Relaxed structures from a DFT study of interstitial Pt in ZnS (F-43m)

They can include metastable forms and reference structures, such as a clean host or a free molecule. Learned potentials proposed many of the starting structures, and made any amorphous part.

A periodic cell (PtS27Zn27, charge +4), relaxed in r2SCAN with forces of up to 0.13 eV/Å left:
55
Lattice="-8.0852 0 8.0852 0 8.0852 8.0852 -8.0852 8.0852 0" pbc="T T T"
Zn -2.65 2.656 0.018
Zn -5.45 5.455 0.052
Zn -2.628 0.03 2.629
Zn -0.018 2.651 2.647
Zn -8.043 5.456 2.637
Zn -5.374 2.708 2.716
Zn -2.713 5.375 2.718
S -4.043 4.035 4.047
S -6.719 6.73 4.043
S -9.437 9.431 4.052
Zn -8.085 8.078 5.33
Zn -8.072 2.65 5.44
Zn -2.71 2.707 5.373
Zn -5.374 5.377 5.374
Zn -5.454 0.025 5.456
Zn -0.045 5.455 5.453
Zn -10.593 5.57 5.58
Zn -5.597 10.625 5.599
S -6.728 4.04 6.724
S -4.038 6.731 6.717
S -12.118 9.433 6.731
S -9.437 12.106 6.738
S -9.336 6.812 6.84
S -6.822 9.319 6.828
Zn -2.639 5.455 8.04
Zn -5.44 2.652 8.063
Zn -8.084 5.31 8.089
Zn -10.846 8.079 8.089
Zn -5.32 8.081 8.086
Zn -8.085 10.813 8.088
Zn -8.084 16.163 8.087
S -6.833 6.818 9.339
S -9.345 9.321 9.35
S -9.445 4.041 9.449
S -14.839 9.425 9.416
S -4.049 9.435 9.444
S -6.734 12.105 9.442
S -9.423 14.82 9.422
S -12.128 6.728 9.458
S -12.116 12.115 9.544
Zn -5.57 5.57 10.593
Zn -10.575 10.624 10.572
Zn -13.529 8.094 10.728
Zn -8.088 8.081 10.851
S -9.453 6.73 12.136
S -6.729 9.432 12.125
S -12.131 9.581 12.127
S -14.707 12.118 12.139
Pt -12.126 12.118 12.13
S -9.546 12.118 12.121
S -12.125 14.669 12.134
Zn -10.733 8.103 13.523
S -12.138 12.119 14.717
S -9.417 9.423 14.845
S -14.832 14.819 14.837

A periodic cell (PtS27Zn27, charge +2), relaxed in r2SCAN with forces of up to 0.11 eV/Å left:
55
Lattice="-8.0852 0 8.0852 0 8.0852 8.0852 -8.0852 8.0852 0" pbc="T T T"
Zn -2.619 0.279 2.625
Zn -5.455 7.83 2.633
Zn -5.411 2.76 2.679
Zn -2.673 5.325 2.677
S -4.043 4.037 4.046
S -6.82 6.607 4.063
S -9.34 9.557 4.065
Zn -8.088 8.081 5.335
Zn -2.677 2.758 5.411
Zn -5.414 5.327 5.414
Zn -10.808 5.829 5.376
Zn -5.381 10.352 5.385
Zn -5.466 0.278 5.462
Zn -2.626 7.826 5.459
S -6.773 4.001 6.768
S -4.059 6.606 6.822
S -9.39 6.803 6.786
S -6.778 9.344 6.785
S -12.11 9.555 6.828
S -9.395 12.151 6.772
Zn -8.084 0.003 8.086
Zn -8.086 5.365 8.087
Zn -10.84 8.081 8.087
Zn -5.33 8.081 8.089
Zn -8.085 10.785 8.088
Zn -13.529 10.797 8.195
Zn -10.724 13.471 8.18
S -4.061 9.558 9.347
S -9.398 4 9.407
S -12.109 6.606 9.357
S -6.78 6.803 9.391
S -9.389 9.344 9.393
S -6.774 12.153 9.404
S -14.788 9.344 9.467
S -9.466 14.898 9.464
S -12.109 12.111 9.669
Zn -16.052 10.797 10.735
Zn -8.184 13.475 10.728
Zn -5.357 5.826 10.791
Zn -8.084 8.078 10.842
Zn -10.79 10.355 10.789
S -9.349 6.603 12.115
S -12.124 9 12.133
S -6.831 9.559 12.11
Pt -12.131 12.133 12.13
S -9.675 12.117 12.111
S -12.129 15.27 12.127
S -14.584 12.109 12.152
Zn -8.207 10.801 13.522
Zn -16.067 13.469 13.53
S -12.146 12.117 14.592
S -9.466 9.345 14.794
S -14.789 14.897 14.794
Zn -10.73 10.798 16.063
Zn -13.53 13.472 16.078

A periodic cell (PtS27Zn27, charge +2, atomic moments summing to 1.5 μB), relaxed in r2SCAN with forces of up to 0.14 eV/Å left:
55
Lattice="-8.0852 0 8.0852 0 8.0852 8.0852 -8.0852 8.0852 0" pbc="T T T"
Zn -2.678 2.678 0.019
Zn -0.098 0.101 0.068
Zn -5.321 5.328 0.107
Zn -2.633 0.099 2.604
Zn -0.09 2.632 2.608
Zn -5.377 2.717 2.701
Zn -8.062 5.386 2.724
Zn -2.717 5.37 2.704
Zn -5.383 8.06 2.726
S -4.036 4.028 4.059
S -6.726 6.722 4.059
S -9.422 9.417 4.071
Zn -5.386 0.264 5.409
Zn -8.082 2.719 5.408
Zn -2.702 2.699 5.388
Zn -5.384 5.383 5.399
Zn -0.259 5.379 5.402
Zn -8.059 8.059 5.402
Zn -2.717 8.076 5.408
Zn -10.677 5.329 5.465
Zn -5.321 10.68 5.465
S -6.723 4.03 6.749
S -4.036 6.716 6.748
S -9.408 6.737 6.762
S -12.077 9.437 6.793
S -6.74 9.403 6.756
S -9.441 12.075 6.787
Zn -5.397 2.7 8.083
Zn -8.08 5.37 8.069
Zn -2.701 5.394 8.083
Zn -10.744 8.055 8.127
Zn -5.374 8.077 8.068
Zn -8.05 10.747 8.122
S -9.439 4.046 9.432
S -6.764 6.754 9.39
S -14.799 9.416 9.447
S -4.06 9.434 9.429
S -12.083 12.076 9.428
S -9.428 14.794 9.443
S -12.11 6.737 9.462
S -9.415 9.416 9.454
S -6.739 12.114 9.456
Zn -5.384 5.377 10.523
Zn -8.071 8.072 10.797
Zn -10.747 10.747 10.819
S -9.478 6.755 12.104
S -12.113 9.405 12.131
S -6.762 9.474 12.107
S -9.414 12.113 12.132
S -14.797 11.973 12.16
S -11.978 14.799 12.159
Pt -13.951 13.952 13.002
S -9.441 9.433 14.805
S -12.097 12.094 14.858
S -14.797 14.799 14.975

A periodic cell (PtS27Zn27), relaxed in r2SCAN with forces of up to 0.19 eV/Å left:
55
Lattice="-8.0852 0 8.0852 0 8.0852 8.0852 -8.0852 8.0852 0" pbc="T T T"
Zn -2.634 2.633 0.011
Zn -8.084 10.726 2.644
Zn -2.646 0.07 2.654
Zn -5.386 2.72 2.679
Zn -5.399 8.027 2.657
S -4.03 4.045 4.032
S -6.738 6.715 4.034
S -9.405 9.447 4.046
Zn -10.751 5.463 5.309
Zn -5.393 0.077 5.391
Zn -8.083 2.724 5.378
Zn -2.679 2.719 5.386
Zn -5.384 5.385 5.386
Zn -8.122 8.029 5.363
Zn -2.659 8.029 5.403
Zn -5.427 10.22 5.415
S -6.737 4.048 6.739
S -9.428 6.747 6.739
S -4.031 6.716 6.745
S -12.11 9.466 6.744
S -9.413 12.138 6.74
S -6.827 9.278 6.829
Zn -8.085 0.037 8.088
Zn -5.379 2.723 8.083
Zn -13.51 5.447 8.091
Zn -8.087 5.402 8.089
Zn -5.361 8.031 8.127
Zn -10.775 8.102 8.084
Zn -8.097 10.798 8.096
Zn -10.76 13.473 8.089
S -9.419 4.029 9.431
S -12.11 6.748 9.432
S -6.736 6.745 9.434
S -14.792 9.425 9.425
S -4.038 9.445 9.415
S -9.441 9.451 9.442
S -12.11 12.138 9.431
S -6.737 12.136 9.412
S -9.419 14.836 9.423
Zn -10.767 5.397 10.766
Zn -5.313 5.458 10.758
Zn -8.084 8.102 10.772
Zn -10.804 10.8 10.802
Zn -8.085 13.472 10.759
S -15.058 12.348 11.902
S -9.433 6.75 12.111
S -12.067 9.281 12.069
S -6.744 9.465 12.109
S -9.428 12.137 12.108
S -12.101 14.968 12.097
Pt -13.226 12.527 13.259
Zn -8.099 5.453 13.51
S -9.421 9.424 14.796
S -14.828 14.897 14.83
S -11.872 12.355 15.084

A periodic cell (PtS27Zn27, charge +1, atomic moments summing to 0.8 μB), relaxed in r2SCAN:
55
Lattice="-8.0852 0 8.0852 0 8.0852 8.0852 -8.0852 8.0852 0" pbc="T T T"
Zn -2.604 2.618 0.036
Zn -2.632 0.086 2.634
Zn -0.034 2.619 2.603
Zn -5.392 2.73 2.693
Zn -5.412 8.02 2.665
S -4.025 4.046 4.03
S -6.742 6.705 4.04
S -9.406 9.453 4.058
Zn -10.707 5.479 5.303
Zn -5.392 0.095 5.394
Zn -8.074 2.725 5.382
Zn -2.688 2.73 5.393
Zn -5.384 5.376 5.384
Zn -8.122 8.019 5.36
Zn -2.665 8.021 5.416
Zn -5.412 10.136 5.398
S -6.74 4.053 6.744
S -4.037 6.704 6.745
S -12.106 9.464 6.746
S -9.404 12.142 6.73
S -9.44 6.739 6.754
S -6.829 9.277 6.838
Zn -8.09 0.049 8.091
Zn -5.38 2.727 8.076
Zn -8.084 5.391 8.088
Zn -13.522 5.5 8.141
Zn -5.355 8.018 8.128
Zn -10.777 8.122 8.09
Zn -8.092 10.82 8.095
Zn -10.755 13.473 8.087
S -9.433 4.04 9.436
S -6.748 6.738 9.448
S -12.1 6.763 9.441
S -14.781 9.428 9.425
S -9.425 9.455 9.428
S -4.055 9.454 9.414
S -12.108 12.132 9.431
S -6.725 12.142 9.408
S -9.414 14.832 9.42
Zn -5.294 5.482 10.714
Zn -10.779 5.404 10.78
Zn -8.089 8.122 10.778
Zn -10.779 10.799 10.781
Zn -8.085 13.471 10.758
S -15.049 12.312 11.943
S -12.044 9.275 12.049
S -9.438 6.763 12.103
S -6.743 9.462 12.111
S -9.428 12.131 12.114
S -12.086 14.962 12.095
Pt -13.23 12.487 13.233
Zn -8.141 5.501 13.523
S -9.422 9.428 14.786
S -14.829 14.905 14.831
S -11.94 12.31 15.053

A periodic cell (PtS27Zn27, charge +3, atomic moments summing to 0.8 μB), relaxed in r2SCAN with forces of up to 0.13 eV/Å left:
55
Lattice="-8.0852 0 8.0852 0 8.0852 8.0852 -8.0852 8.0852 0" pbc="T T T"
Zn -2.62 2.628 0.229
Zn -5.445 5.455 0.219
Zn -5.406 2.685 2.751
Zn -2.683 5.409 2.756
S -4.043 4.035 4.045
S -6.757 6.757 4.01
S -9.407 9.401 4.023
Zn -2.68 2.685 5.338
Zn -5.403 5.409 5.335
Zn -8.08 8.086 5.364
Zn -10.761 5.43 5.768
Zn -5.426 10.775 5.802
S -6.81 4.052 6.622
S -4.056 6.799 6.63
S -12.111 9.361 6.635
S -9.371 12.102 6.647
S -9.371 6.78 6.822
S -6.787 9.363 6.82
Zn -5.465 2.631 7.859
Zn -2.637 5.458 7.867
Zn -8.084 5.324 8.089
Zn -10.84 8.086 8.085
Zn -5.329 8.084 8.091
Zn -8.086 10.825 8.087
Zn -8.084 16.162 8.087
S -12.153 12.13 9.087
S -6.797 6.781 9.358
S -9.384 9.368 9.358
S -14.804 9.452 9.363
S -9.46 14.792 9.363
S -12.111 6.796 9.543
S -4.058 9.36 9.542
S -6.796 12.101 9.527
S -9.36 4.051 9.553
Zn -5.411 5.424 10.412
Zn -10.753 10.779 10.37
Zn -8.092 8.09 10.813
Zn -13.523 8.183 10.779
Zn -16.078 10.733 10.789
Zn -8.153 13.535 10.766
Zn -10.722 16.092 10.777
S -12.128 9.648 12.128
Pt -12.126 12.112 12.133
S -9.652 12.11 12.109
S -12.124 14.596 12.134
S -9.413 6.759 12.165
S -6.763 9.402 12.154
S -14.602 12.106 12.154
Zn -10.736 8.19 13.476
Zn -8.183 10.737 13.468
Zn -16.102 13.535 13.491
Zn -13.535 16.093 13.484
S -9.449 9.45 14.897
S -14.794 14.79 14.897
S -12.102 12.121 15.17

A periodic cell (PtS27Zn27, charge +1, atomic moments summing to 0.8 μB), relaxed in r2SCAN:
55
Lattice="-8.0852 0 8.0852 0 8.0852 8.0852 -8.0852 8.0852 0" pbc="T T T"
Zn -5.39 5.376 0.015
Zn -8.203 10.457 2.553
Zn -8.084 5.386 2.704
Zn -2.859 5.415 2.685
Zn -5.399 8.074 2.723
S -4.061 4.027 4.056
S -6.734 6.724 4.052
S -9.466 9.369 4.075
Zn -5.371 0.035 5.388
Zn -8.085 2.71 5.388
Zn -2.691 2.711 5.385
Zn -10.757 5.406 5.402
Zn -5.398 5.388 5.399
Zn -8.067 8.072 5.393
Zn -2.744 8.108 5.455
Zn -5.261 10.658 5.558
Zn -8.213 13.6 5.648
S -6.751 4.051 6.742
S -9.43 6.768 6.736
S -12.127 9.454 6.743
S -4.04 6.716 6.753
S -6.746 9.416 6.767
S -9.466 12.102 6.801
Zn -8.047 5.466 8.046
Zn -5.385 2.736 8.064
Zn -10.777 8.117 8.076
Zn -5.36 8.109 8.086
Zn -2.716 10.71 8.085
Zn -8.078 10.782 8.122
Zn -10.799 13.47 8.127
Zn -8.089 16.148 8.092
S -9.499 4.153 9.356
S -12.165 6.782 9.403
S -6.695 6.784 9.421
S -14.781 9.389 9.388
S -9.445 9.444 9.439
S -12.13 12.113 9.445
S -6.731 12.123 9.445
S -9.425 14.807 9.439
S -4.029 9.426 9.463
Zn -5.282 5.483 10.742
Zn -8.06 8.143 10.754
Zn -10.771 10.795 10.796
Zn -5.403 10.777 10.789
Zn -10.778 16.143 10.781
Pt -8.235 4.691 11.355
S -9.475 6.788 12.068
S -12.114 9.412 12.135
S -6.739 9.434 12.143
S -9.432 12.129 12.14
S -12.087 14.859 12.162
S -14.439 12.235 12.337
S -9.411 9.414 14.829
S -12.065 12.132 14.879
S -14.789 14.847 14.85

A periodic cell (PtS27Zn27, charge +1, atomic moments summing to 0.8 μB), relaxed in r2SCAN:
55
Lattice="-8.0852 0 8.0852 0 8.0852 8.0852 -8.0852 8.0852 0" pbc="T T T"
Zn -2.58 2.616 0.044
Zn -2.708 5.347 2.683
Zn -10.732 8.025 2.745
Zn -8.087 10.775 2.709
Zn -5.357 2.621 2.82
Zn -8.111 5.492 2.769
S -4.038 4.027 4.068
S -6.703 6.744 4.057
S -9.423 9.411 4.054
Zn -5.433 10.69 5.323
Zn -5.366 0.048 5.379
Zn -8.08 2.71 5.395
Zn -5.386 5.382 5.407
Zn -10.697 5.496 5.357
Zn -2.694 8.043 5.379
Zn -8.086 8.066 5.389
Zn -10.764 10.778 5.393
Zn -8.11 13.422 5.373
S -6.734 4.029 6.74
S -4.026 6.705 6.742
S -12.117 9.441 6.74
S -6.743 9.371 6.736
S -9.416 6.746 6.776
S -9.426 12.1 6.754
Zn -8.11 0.052 8.105
Zn -8.069 5.378 8.09
Zn -13.471 5.915 8.056
Zn -5.403 8.014 8.077
Zn -10.752 8.141 8.081
Zn -8.147 10.689 8.054
Zn -13.474 10.783 8.089
Zn -10.779 13.455 8.092
Pt -5.044 11.667 8.427
S -9.41 4.027 9.441
S -14.828 9.437 9.439
S -12.122 12.111 9.438
S -9.417 14.812 9.42
S -6.739 6.705 9.452
S -12.058 6.854 9.507
S -4.025 9.317 9.461
S -9.438 9.403 9.468
S -6.948 11.972 9.594
Zn -8.098 8.045 10.785
Zn -13.486 8.145 10.808
Zn -10.778 10.785 10.782
Zn -13.473 13.452 10.781
S -9.438 6.69 12.124
S -12.095 9.405 12.124
S -6.765 9.396 12.146
S -14.818 12.103 12.133
S -9.424 12.133 12.135
S -12.144 14.81 12.142
S -11.977 11.981 14.602
S -14.91 14.908 14.74
S -9.427 9.405 14.792

A periodic cell (PtS27Zn27, charge +3, atomic moments summing to 0.8 μB), relaxed in r2SCAN:
55
Lattice="-8.0852 0 8.0852 0 8.0852 8.0852 -8.0852 8.0852 0" pbc="T T T"
Zn -5.389 2.761 2.724
Zn -5.339 7.964 2.77
Zn -8.19 10.477 2.81
S -4.019 4.069 4.082
S -6.747 6.678 4.102
S -9.502 9.345 4.141
Zn -2.689 2.742 5.413
Zn -5.324 5.444 5.44
Zn -0.06 5.445 5.388
Zn -8.027 8.092 5.418
Zn -8.127 2.706 5.464
S -9.501 6.816 6.692
S -12.044 9.343 6.688
S -6.759 9.525 6.71
S -9.451 12.16 6.746
S -4.058 6.809 6.776
S -6.712 4.048 6.944
Zn -10.733 2.699 8.049
Zn -2.731 5.444 8.048
Zn -8.152 5.736 8.034
Zn -5.326 8.29 8.037
Zn -13.35 10.495 8.004
Zn -8.141 16.054 8.048
Zn -8.089 10.851 8.105
Zn -5.388 13.442 8.1
Zn -10.775 8.088 8.172
S -12.093 6.673 9.446
S -6.741 6.969 9.447
S -9.477 9.519 9.434
S -12.306 12.132 9.448
Pt -6.729 4.043 9.456
S -9.243 4.051 9.467
S -14.816 9.279 9.45
S -3.994 9.523 9.474
S -6.739 12.143 9.462
S -9.47 14.771 9.465
Zn -2.701 8.099 10.746
Zn -8.097 13.454 10.807
Zn -10.745 5.447 10.869
Zn -5.34 5.769 10.874
Zn -8.148 8.284 10.869
Zn -10.821 10.78 10.858
S -14.832 12.135 11.965
S -9.408 6.804 12.137
S -12.138 9.392 12.134
S -6.716 9.519 12.199
S -9.442 12.12 12.167
S -12.059 14.907 12.221
Zn -13.424 10.784 13.438
Zn -10.772 8.108 13.497
Zn -5.446 8.1 13.497
Zn -10.784 13.439 13.495
S -12.115 12.117 14.829
S -14.808 14.768 14.812
S -9.413 9.403 14.857

A periodic cell (PtS27Zn27, charge +1, atomic moments summing to 0.8 μB), relaxed in r2SCAN with forces of up to 0.16 eV/Å left:
55
Lattice="-8.0852 0 8.0852 0 8.0852 8.0852 -8.0852 8.0852 0" pbc="T T T"
Zn -0.028 2.687 2.691
Zn -2.701 5.367 2.7
Zn -5.293 2.551 2.858
Zn -8.234 5.474 2.863
S -6.722 6.704 4.04
S -9.434 9.38 4.039
S -3.99 4.001 4.103
Zn -5.399 5.341 5.399
Zn -8.118 7.995 5.354
Zn -10.811 10.657 5.396
S -6.693 9.295 6.647
S -9.535 12.221 6.629
S -6.751 4.005 6.739
S -9.452 6.676 6.723
S -4.069 6.73 6.704
S -12.144 9.391 6.765
Zn -13.426 5.474 8.032
Zn -8.185 10.26 7.962
Zn -8.113 5.343 8.084
Zn -2.827 5.398 8.093
Zn -10.814 8 8.064
Zn -5.396 8.009 8.097
Zn -13.508 10.754 8.095
Zn -2.731 10.778 8.085
Pt -8.225 12.586 8.535
S -9.465 4.007 9.434
S -6.753 6.681 9.425
S -14.854 9.412 9.442
S -4.082 9.403 9.421
S -12.158 12.091 9.436
S -9.493 14.867 9.41
S -12.115 6.735 9.461
S -9.507 9.28 9.477
S -6.389 12.283 9.71
Zn -8.08 8.009 10.789
Zn -13.482 8.091 10.767
Zn -2.775 8.1 10.814
Zn -10.786 10.77 10.755
Zn -13.502 13.441 10.787
S -9.468 6.732 12.122
S -12.146 9.425 12.112
S -6.782 9.388 12.144
S -14.857 12.105 12.128
S -12.155 14.785 12.131
S -9.482 12.08 12.162
Zn -8.076 5.437 13.417
Zn -13.49 10.785 13.439
Zn -10.801 8.097 13.458
Zn -5.391 8.087 13.464
Zn -8.109 10.759 13.498
Zn -10.833 13.434 13.489
S -9.476 9.425 14.824
S -12.182 12.098 14.827
S -14.826 14.853 14.795
Zn -8.099 8.12 16.144

A periodic cell (PtS27Zn27, charge +1, atomic moments summing to 0.8 μB), relaxed in r2SCAN with forces of up to 0.27 eV/Å left:
55
Lattice="-8.0852 0 8.0852 0 8.0852 8.0852 -8.0852 8.0852 0" pbc="T T T"
Zn -2.698 2.686 0.026
Zn -5.289 2.735 2.628
Zn -8.046 5.434 2.636
Zn -2.689 5.358 2.675
Zn -5.402 8.071 2.687
S -4.01 4.034 4.037
S -6.736 6.725 4.035
S -9.423 9.409 4.027
Zn -5.357 5.403 5.343
Zn -8.082 8.085 5.372
Zn -10.756 10.766 5.366
Zn -5.4 10.769 5.389
Zn -10.862 5.436 5.495
Zn -13.394 7.972 5.496
Zn -8.227 2.859 5.658
S -6.69 4.072 6.748
S -9.421 6.734 6.748
S -4.013 6.726 6.695
S -12.107 9.423 6.728
S -6.725 9.405 6.723
S -9.424 12.118 6.703
Zn -2.669 5.394 8.041
Zn -5.343 8.086 8.031
Zn -8.052 10.804 8.015
Zn -8.084 5.381 8.084
Zn -10.848 8.035 8.062
Zn -16.159 8.084 8.094
Zn -13.476 10.747 8.075
S -9.447 9.439 9.323
S -9.415 4.025 9.42
S -12.129 6.712 9.439
S -6.666 6.683 9.378
S -14.812 9.418 9.427
S -4.019 9.398 9.409
S -12.135 12.131 9.368
S -6.704 12.133 9.393
S -9.428 14.814 9.403
Zn -8.103 7.829 10.674
Zn -16.164 10.767 10.771
Zn -10.955 10.804 10.796
Zn -13.448 13.441 10.778
Zn -10.758 16.161 10.765
Pt -8.381 10.219 11.379
S -9.434 6.671 12.121
S -6.46 9.342 12.102
S -12.154 9.398 12.137
S -14.802 12.102 12.107
S -9.514 12.241 12.062
S -12.103 14.793 12.116
Zn -10.741 8.088 13.434
Zn -16.148 13.442 13.454
S -12.131 12.09 14.837
S -14.838 14.794 14.828
S -9.458 9.405 14.865
Zn -13.467 13.479 16.155

A periodic cell (PtS27Zn27), relaxed in r2SCAN with forces of up to 0.14 eV/Å left:
55
Lattice="-8.0852 0 8.0852 0 8.0852 8.0852 -8.0852 8.0852 0" pbc="T T T"
Zn -5.331 2.645 2.747
Zn -7.476 5.438 2.693
Zn -2.689 5.377 2.73
Zn -8.113 10.753 2.723
Zn -10.835 8.069 2.766
S -4.021 4.012 4.086
S -9.448 9.392 4.077
S -6.577 6.816 4.164
Zn -5.443 0.006 5.438
Zn -8.024 2.65 5.437
Zn -8.106 8.074 5.428
Zn -2.7 8.076 5.44
Zn -10.773 10.747 5.433
Zn -5.412 10.762 5.421
Zn -8.11 13.455 5.427
Zn -5.336 5.349 5.458
S -6.75 4.032 6.759
S -9.454 6.716 6.753
S -4.064 6.718 6.766
S -12.148 9.409 6.764
S -6.759 9.413 6.777
S -9.446 12.097 6.779
Zn -5.448 2.654 8.082
Zn -13.404 5.389 8.078
Zn -8.116 5.374 8.105
Zn -16.082 8.12 8.055
Zn -10.775 8.087 8.099
Zn -5.407 8.067 8.113
Zn -2.702 10.747 8.112
Zn -8.102 10.777 8.127
Zn -10.833 13.401 8.113
S -9.663 15.107 9.16
S -6.581 12.033 9.39
S -12.26 12.088 9.441
S -9.444 4.016 9.461
S -12.103 6.726 9.458
S -6.785 6.724 9.452
S -14.82 9.406 9.479
S -9.451 9.427 9.461
S -4.069 9.412 9.458
Pt -9.792 13.423 10.688
Zn -5.471 5.386 10.818
Zn -13.404 8.121 10.791
Zn -8.116 8.076 10.807
Zn -10.846 10.762 10.762
S -6.744 9.415 12.138
S -9.439 6.719 12.169
S -12.136 9.41 12.181
S -14.865 12.091 12.166
S -12.23 14.822 12.185
S -9.631 11.895 12.38
Zn -10.846 13.493 13.518
S -9.411 9.424 14.842
S -12.143 12.083 14.861
S -14.816 14.775 14.857

A periodic cell (PtS64Zn64, charge +2), relaxed in r2SCAN:
129
Lattice="-10.7802 0 10.7802 0 10.7802 10.7802 -10.7802 10.7802 0" pbc="T T T"
Zn -0.014 0.011 0.013
Zn -5.367 2.762 2.636
Zn -8.106 10.697 2.646
Zn -2.681 0.011 2.68
Zn -5.388 8.058 2.675
Zn -10.788 13.444 2.685
S -4.026 4.061 4.026
S -6.733 6.725 4.028
S -9.438 9.388 4.037
S -12.125 12.115 4.049
Zn -5.317 0.25 5.317
Zn -8.148 13.233 5.327
Zn -8.099 2.759 5.378
Zn -2.634 2.762 5.365
Zn -5.384 5.392 5.383
Zn -8.085 8.051 5.389
Zn -2.674 8.056 5.388
Zn -10.829 10.697 5.369
Zn -5.378 10.698 5.378
S -6.738 4.062 6.737
S -9.447 6.725 6.741
S -4.028 6.724 6.733
S -12.192 9.375 6.741
S -6.737 9.391 6.737
S -9.487 12.004 6.747
S -14.759 12.237 6.75
S -12.055 14.866 6.737
Zn -10.842 2.764 8.109
Zn -5.378 2.758 8.096
Zn -8.092 5.393 8.091
Zn -10.802 8.056 8.086
Zn -5.39 8.05 8.085
Zn -16.176 8.52 8.081
Zn -8.097 10.698 8.096
Zn -2.645 10.695 8.106
Zn -13.447 10.832 8.054
Zn -10.801 13.413 8.052
Zn -8.089 15.746 8.089
Zn -13.456 16.18 8.08
Zn -8.159 0.249 8.157
Zn -5.324 13.23 8.15
S -9.449 4.062 9.449
S -12.175 6.717 9.423
S -6.741 6.724 9.446
S -4.037 9.387 9.438
S -12.126 12.123 9.444
S -12.082 17.518 9.419
S -9.455 9.376 9.454
S -14.774 9.527 9.481
S -6.748 12.003 9.488
S -17.505 12.235 9.495
S -9.478 14.715 9.48
S -14.801 14.859 9.452
Zn -8.109 2.762 10.838
Zn -10.795 5.393 10.792
Zn -13.468 8.081 10.789
Zn -8.086 8.057 10.8
Zn -5.369 10.697 10.829
Zn -16.201 10.832 10.808
Zn -10.775 10.768 10.775
Zn -8.052 13.413 10.801
Zn -2.686 13.444 10.789
Zn -13.477 13.481 10.777
Zn -16.174 16.179 10.798
Zn -10.785 16.165 10.786
Zn -13.47 18.843 10.783
S -12.127 4.024 12.128
S -14.831 6.717 12.083
S -17.514 9.374 12.064
S -12.127 9.427 12.128
S -20.205 12.114 12.129
S -14.812 12.124 12.129
S -9.444 12.123 12.127
S -4.05 12.115 12.126
S -12.128 14.822 12.128
S -6.738 14.866 12.056
S -9.42 17.52 12.084
S -12.128 20.194 12.127
S -9.425 6.718 12.171
S -6.742 9.375 12.192
S -17.518 14.866 12.198
S -14.835 17.519 12.171
Zn -8.055 10.831 13.447
Zn -13.461 5.393 13.462
Zn -10.789 8.081 13.466
Zn -13.48 10.769 13.479
Zn -16.204 13.414 13.454
Zn -10.778 13.481 13.478
Zn -13.47 16.166 13.469
Zn -8.082 16.18 13.456
Zn -10.785 18.845 13.47
Zn -16.127 18.882 13.543
Zn -18.908 16.155 13.555
S -12.081 6.717 14.832
S -14.799 9.377 14.8
S -9.481 9.526 14.775
S -17.507 12.004 14.768
S -12.129 12.123 14.812
S -6.751 12.237 14.76
S -20.188 14.738 14.846
S -14.777 14.716 14.777
S -9.454 14.86 14.803
S -12.173 17.52 14.835
S -14.846 20.283 14.845
S -17.513 17.513 15.046
Zn -21.476 16.154 16.128
Zn -13.546 18.883 16.126
Zn -8.08 8.52 16.174
Zn -10.809 10.831 16.201
Zn -13.455 13.413 16.204
Zn -16.167 15.748 16.166
Zn -10.801 16.181 16.174
S -12.062 9.373 17.514
S -14.767 12.003 17.509
S -9.497 12.237 17.505
S -17.516 14.424 17.519
S -12.201 14.867 17.518
S -19.988 17.509 17.526
Pt -17.518 17.52 17.518
S -15.048 17.514 17.511
S -17.518 20.625 17.517
Zn -13.562 16.157 18.904
Zn -21.488 18.88 18.907
S -17.523 17.514 19.99
S -12.13 12.115 20.206
S -14.847 14.739 20.189
S -20.19 20.282 20.19
Zn -16.129 16.155 21.478
Zn -18.909 18.882 21.49
